| formula | space group | case | method | remark | volume [Å³/atom] | experiment |
|---|---|---|---|---|---|---|
| BaAl₂SnO₆ (barium aluminum tin oxide) | P4/mmm | - | MACE-MPA-0 (machine-learned potential) | - | 11.3 | - |
| Ba2BiTaO6 | Pmm2 | - | PET-OMAD-S (machine-learned potential) | - | 17.4 | - |
| NiCuZn₂ intermetallic | Pmmm | - | AM05 | - | 11.9 | - |
| VNbO₄ (vanadium niobium oxide) | P4̄m2 | - | GGA-PBE | - | 10.3 | - |
| PbCd4SeTe4 | R3m | - | DFT-LDA | - | 34.1 | - |
| TiNbAlC (titanium niobium aluminum carbide) | P6̄m2 | uniaxially strained by +2% along [0001] | GGA-PBEsol | - | 14.1 | - |
| RuPd intermetallic | Pm3̄m | - | GGA-PBE | - | 14.7 | - |
| In₄Ga₂P₃Sb₃ | Cm | - | GGA-PBEsol | - | 27.7 | - |
| HfTiO₂S₂ | Cmmm | external pressure of 8 GPa | GGA-PBEsol | - | 14.5 | - |
| rutile GeO₂ | P4₂/mnm | +1.2% (001) biaxial strain | PET-OMAD-S (machine-learned potential) | - | 9.6 | unstrained GeO2 (P42/mnm): volume 9.23 Å³/atom (diffraction) |
| half-Heusler ZrCoBi | - | - | GGA-PBE | - | 20.1 | - |
| MnFePtPd | Pmmm | - | SevenNet-0 (machine-learned potential) | - | 13.8 | - |
| LiSrGaP₂ (lithium strontium gallium phosphide) | I4̄m2 | uniaxially strained by +2% along [110] | GGA-PBEsol | - | 19.4 | - |
| Li₂HgI₄ (lithium mercury iodide) | I4̄ | - | PET-OMat-S+D3(BJ) (machine-learned potential) | - | 34.7 | - |
| Fe₄PtNi₃ intermetallic | P4/mmm | - | EAM (force field) | - | 11.5 | - |
| Ir8GeSi7 | R3 | - | SevenNet-l3i5 (machine-learned potential) | - | 13.7 | - |
| zinc-blende CuCl | F-43m | -1% uniaxial strain along [001] | GGA-PBEsol | - | 18.5 | unstrained CuCl (F-43m): volume 19.90 Å³/atom (diffraction) |
| HfTiN₂ (hafnium titanium nitride) | C2/m | - | GGA-PBE | - | 10.8 | - |
| Ge2VSbTe5 | P3m1 | +0.8% biaxial strain in the (0001) plane | rev-vdW-DF2 | - | 28.0 | - |
| MgNi₂Zn intermetallic | Fm3̄m | - | DFT-LDA | - | 11.8 | - |
| Nb₂O₅ (niobium oxide) | Cmmm | - | AM05 | - | 13.8 | Nb2O5 (C2/c): volume 11.91 Å³/atom (diffraction) |
| Pb2AlNbO6 | P4/mmm | +1.2% biaxial strain in the (110) plane | MACE-MPA-0 (machine-learned potential) | - | 13.0 | - |
| CuH₂OCl | Cmcm | - | GGA-PBEsol | - | 11.5 | - |
| Ca₂Cd₂AlAs (calcium cadmium aluminum arsenide) | P6̄ | +1% (0001) biaxial strain | PET-OMat-S (machine-learned potential) | - | 24.6 | - |
| GeSi₃O₈ | P4̄ | uniaxially strained by +3% along [100] | rigid-ion Morse (force field) | - | 18.1 | - |
| Mn2MgB2 | Cmmm | - | SevenNet-l3i5 (machine-learned potential) | - | 10.0 | - |
| Ba₂FeTaO₆ (barium iron tantalum oxide) | P4/mmm | uniaxially strained by -1.5% along [110] | CHGNet 0.3.0 (machine-learned potential) | not the ground state | 13.8 | - |
| HfWRu₂ intermetallic | Pmmm | - | SevenNet-l3i5 (machine-learned potential) | - | 16.3 | - |
| ZrSiC₂ | P3m1 | P3m1 atomic arrangement with 38% mixed pairs | GGA-PBEsol | - | 13.2 | - |
| HfZr₃O₈ (hafnium zirconium oxide) | C2/m | external pressure of 4 GPa | GGA-PBEsol | - | 10.7 | - |
| CsRbZrF6 | P-3m1 | +1.5% uniaxial strain along [1-100] | r²SCAN | - | 18.5 | - |
| MgZn₂SeTe₂ | Imm2 | -0.8% (001) biaxial strain | GGA-PBEsol | - | 27.4 | - |